rock-salt TiN [Fm-3m] by BLYP => mean atomic volume 10 A^3/atom [experiment: volume = 9.51 Å³/atom (diffraction)]
orthorhombic lithium orthotitanate [#63], under uniaxial strain of +1% in the [001] direction, other dimensions fixed by PBE (remark: doubtful: the k-points may have missed a band edge, or a crossing of bands) => CBM effective mass 5.52 m_0
monoclinic palladium selenate [#15] by PBE => reciprocal of the direction-averaged inverse hole effective mass 3.542 m_0
monoclinic NbAsP [#8], -0.75% [010] uniaxial strain by SevenNet-0 (machine-learned potential) => energy relative to the unstrained structure 0.229 meV per atom, σ_uniaxial (tensile > 0) -0.533 GPa
tetragonal HZO [#115], sheared by +2.4% between the [001] and [110] axes by PET-OMat-S (machine-learned potential) => energy relative to the unstrained structure 0.259 meV per atom, stress in shear 0.320 GPa
InAl2AsP2 [Cm] by GW (G0W0 from PBE) => calculated E_g^dir 2.304 eV
K2NiF4-type distrontium ruthenate by CHGNet 0.3.0 (machine-learned potential) => mean atomic volume 14 A^3/atom [experiment: volume = 13.60 Å³/atom (diffraction)]
hexagonal TaWS4 [#187], -0.8% [11-20] uniaxial strain by PBE+D3(BJ) => mean atomic volume 18 A^3/atom
tetragonal TiWCo2 [#123] by PET-OMat-S (machine-learned potential) => mean atomic volume 13 A^3/atom
tetragonal CoNiCuAl [#99] by EAM (force field) (remark: doubtful: it relaxed to a cell whose proportions differ from the given one's by over 8%; without LO-TO splitting) => maximum zone-center phonon frequency (no LO-TO splitting) 289 cm⁻¹
CrB-type vanadium monoboride by r2SCAN+rVV10 => calculated energy band gap 0.0 eV [experiment: band gap = 0 eV (metallic, no gap)]
trigonal MgCdSe2 [#156] by PBE => calculated energy band gap 1.3 eV
cubic GeSi7 [#215], -1% [111] uniaxial strain by HSE06@PBE => calculated E_g^dir 0.877 eV
orthorhombic Pb2BiTaO6 [#25] by rev-vdW-DF2 => CBM effective mass 0.54 m_0
orthorhombic MnFeCo2Ni4 [#25], -0.5% [001] uniaxial strain by PBEsol => d_max from Co to its first coordination shell 2.481 Å, strain averaged over the two transverse directions 0.184 %
monoclinic Pb2SSe [#11] by PBE => heat of formation -0.6 eV atom⁻¹